First-principles data

With r2SCAN meta-GGA, we obtain for intermetallic Cu<sub>3</sub>Ga (space group Pm-3m) a lattice parameter a of 3.649 Å, a density ρ of 8.901 g/cc, an avg. NN distance r<sub>NN</sub> of 2.580 Å and a mean Cu–neighbor distance (12 nearest neighbors) of 2.580 Å.
As measured, ZnMoO4 (P2/c) has a = 4.698, b = 5.738, c = 4.896 Å (single crystal, 293 K, single-crystal X-ray diffraction, on the paper's own axes). As measured, unstrained ZnMoO4 (P-1) has a density of 4.34 g/cm³. Calculations on ZnMoO<sub>4</sub> (zinc molybdenum oxide) (space group P2/c) (-3% biaxial strain in the (100) plane) with HSE06 hybrid DFT yield a lattice parameter a of 4.826 Å, a unit cell dimension b of 5.613 Å, a unit-cell edge length c of 4.707 Å, a density ρ of 5.869 g/cc, an avg. NN distance r<sub>NN</sub> of 1.831 Å and a minimum distance from Mo to its nearest neighbors of 1.755 Å.
Calculations on ordered Mg<sub>0.75</sub>Zn<sub>0.25</sub>O (space group P-43m) with r2SCAN meta-GGA yield a lattice parameter a of 4.555 Å, a density ρ of 3.554 g/cc, an avg. NN distance r<sub>NN</sub> of 1.969 Å, a minimum distance from Mg to its nearest neighbors of 1.966 Å and a longest center-to-vertex distance in the Mg coordination polyhedron of 1.966 Å.
Calculations on InAl<sub>2</sub>N<sub>3</sub> (indium aluminum nitride) (space group Imm2) (+1% biaxial strain in the (010) plane) with r2SCAN meta-GGA yield a lattice parameter a of 3.243 Å, a unit cell dimension b of 9.665 Å, a unit-cell edge length c of 4.624 Å, a density ρ of 4.830 g/cc, an avg. NN distance r<sub>NN</sub> of 1.931 Å and a minimum distance from In to its nearest neighbors of 2.146 Å.
Calculations on Cs2SeI4 (space group I4/mmm) (-3% biaxial strain in the (001) plane) with r2SCAN meta-GGA yield a lattice parameter a of 8.203 Å, a unit-cell edge length c of 10.60 Å, a density ρ of 3.970 g/cc, an avg. NN distance r<sub>NN</sub> of 3.142 Å, a minimum distance from Cs to its nearest neighbors of 3.929 Å and a longest center-to-vertex distance in the Cs coordination polyhedron of 3.929 Å.
With HSE06 hybrid DFT, we obtain for ordered Mo<sub>0.25</sub>W<sub>0.75</sub>O<sub>3</sub> (space group Pm) a lattice parameter a of 3.923 Å, a unit cell dimension b of 7.390 Å, a unit-cell edge length c of 7.680 Å, a density ρ of 6.261 g/cc, an avg. NN distance r<sub>NN</sub> of 1.776 Å and a lattice parameter β (conventional cell) of 90.00 °.
Calculations on AlBN<sub>2</sub> (space group Cm) (-0.75% biaxial strain in the (001) plane) with r2SCAN+rVV10 yield a lattice parameter a of 5.592 Å, a unit cell dimension b of 2.690 Å, a unit-cell edge length c of 4.822 Å, a density ρ of 3.099 g/cc, an avg. NN distance r<sub>NN</sub> of 1.581 Å and a minimum distance from N to its nearest neighbors of 1.496 Å.
With DFT (PBEsol), we obtain for GaO (space group Immm) (+3% biaxial strain in the (001) plane) a lattice parameter a of 3.376 Å, a unit cell dimension b of 4.094 Å, a unit-cell edge length c of 8.099 Å, a density ρ of 5.087 g/cc, an avg. NN distance r<sub>NN</sub> of 1.960 Å and a minimum distance from O to its nearest neighbors of 1.960 Å.
When Ca3Cu2Zn2P4 (P-3m1) is measured, a = 4.034, c = 14.604 Å (diffraction). Calculations on Ca<sub>3</sub>Cu<sub>2</sub>Zn<sub>2</sub>P<sub>4</sub> (calcium copper zinc phosphide) (space group P-3m1) with r2SCAN meta-GGA yield a lattice parameter a of 4.014 Å, a unit-cell edge length c of 14.68 Å, a density ρ of 4.071 g/cc and an avg. NN distance r<sub>NN</sub> of 2.532 Å.
Calculations on Cd3HgZn2Te6 (space group Cm) with HSE06 hybrid DFT yield a lattice parameter a of 19.82 Å, a unit cell dimension b of 4.535 Å, a unit-cell edge length c of 9.079 Å, a density ρ of 5.996 g/cc, an avg. NN distance r<sub>NN</sub> of 2.737 Å and a lattice parameter β (conventional cell) of 103.2 °.
With HSE06 hybrid DFT, we obtain for In<sub>2</sub>Al<sub>2</sub>SbAs<sub>3</sub> (space group P-4m2) (+1.5% uniaxial strain along [001]) a lattice parameter a of 4.222 Å, a unit-cell edge length c of 12.18 Å, a density ρ of 4.822 g/cc, an avg. NN distance r<sub>NN</sub> of 2.572 Å, a minimum distance from As to its nearest neighbors of 2.503 Å and a longest center-to-vertex distance in the As coordination polyhedron of 2.643 Å.
In experiments on Ti2N (P42/mnm) at ambient pressure, the density is 4.913 g/cm³ (X-ray density). With r2SCAN meta-GGA, we obtain for Ti2N (space group R-3m) (at 8 GPa) a lattice parameter a of 2.969 Å, a unit-cell edge length c of 14.09 Å, a density ρ of 5.082 g/cc, an avg. NN distance r<sub>NN</sub> of 2.052 Å and a mean Ti-site bond distance (CN = 3) of 2.052 Å.